Simulation summary

Calculations on cubic LiY2Pt in Fm-3m, no. 225 with r²SCAN yield a magnetic moment of 0.0 μB per atom.
Calculations on orthorhombic Ba2EuO3 in Cmcm, no. 63 with r2SCAN+rVV10 yield a formation energy of -2.9 eV per atom.
Calculations on RbGeH3 in P21/m with G₀W₀@r2SCAN yield a computed Eg,dir − Eg (G0W0, no excitonic effects) of 0.10 eV.
Calculations on FeO(OH) in P1 with r²SCAN yield a crystal density of 4.03 g/cm3, an energy relative to the most stable decomposition products of 62 meV per atom and a cohesive energy of 4.55 eV per atom. In the lab, FeO(OH) (goethite, Pnma) shows a density of 4.2 g/cm³ (average for mineral).
With r²SCAN, we obtain for monoclinic LiAsSe2 in P21/c, no. 14 an average volume per atom of 28 A^3/atom. When LiAsSe2 (Cc) is measured, the volume is 21.74 Å³/atom (100 K, diffraction).
With r²SCAN, we obtain for KRu2Cl6 in P-31m an average volume per atom of 26 A^3/atom.
Calculations on tetragonal Ca3BN3 in P4/mmm, no. 123 with r²SCAN yield a G-modulus of 31 GPa and a Young modulus of 82 GPa.
Calculations on triclinic Cs2Cd3Nb2S9 in P1, no. 1 with r²SCAN yield an optical dielectric constant calculated with r2SCAN of 4.21.
Calculations on tetragonal Cs2KCd3P3 in P4/nmm, no. 129 with r²SCAN yield a formation energy of -0.5 eV per atom.
Calculations on MgPt2Bi2 in I4/mmm with r²SCAN yield an average volume per atom of 22 A^3/atom.
Calculations on CsPd2P2 in Cmcm with GGA-PBEsol yield an average volume per atom of 24 A^3/atom.
Calculations on trigonal manganese hexafluorosilicate in P312, no. 149 with r2SCANh yield a computed smallest direct band-gap energy Eg,dir of 6.43 eV and a crystal density of 3.65 g/cm3.
Calculations on tetragonal Cs3IrO2 in P42/mnm, no. 136 with r²SCAN yield a formation energy of -1.0 eV per atom.
With r2SCAN+U, we obtain for triclinic Na2Fe2MoO5 in P-1, no. 2 a crystal density of 5.01 g/cm3 and an energy relative to the most stable decomposition products of 55 meV per atom.
With r²SCAN, we obtain for orthorhombic BaGeO2(OH)2 in Fdd2, no. 43 an average volume per atom of 13 A^3/atom.
With r²SCAN, we obtain for hexagonal EuIr2 in P63/mmc, no. 194 an average volume per atom of 18 A^3/atom.